First-principles data

## Ca2CrP3 (P-1)
PBEsol+DMFT results
computed band gap: 0.00 eV

## fergusonite YNbO4 (#15), +1.12% shear deformation between [100] and [010]
HSE06 results
computed band gap: 5.28 eV
experimental value: unstrained YNbO4 (C2/c): band gap = 4.1 eV (powder, absorption edge and luminescence excitation)